PbV2O6 (Pnma): calculated and measured properties

### Band gap
| source | value | notes |
|---|---|---|
| r2SCAN | 2.39 eV | calculated |
| GW (G0W0@HSE06) | 3.95 eV | calculated |
| PBE | 1.98 eV | calculated |
| PBEsol | 2.01 eV | calculated |
| HSE06 | 3.37 eV | calculated |
| expt. | 2.6 eV | - |

### Density
| source | value | notes |
|---|---|---|
| PBEsol | 5.994 g/cm³ | calculated |
| r2SCAN | 5.89 g/cm³ | calculated |
| expt. | 5.88 g/cm³ | - |

### Bulk modulus
| source | value | notes |
|---|---|---|
| r2SCAN | 81.9 GPa | calculated |
| expt. | 86.1 GPa | synchrotron powder X-ray diffraction under pressure in neon |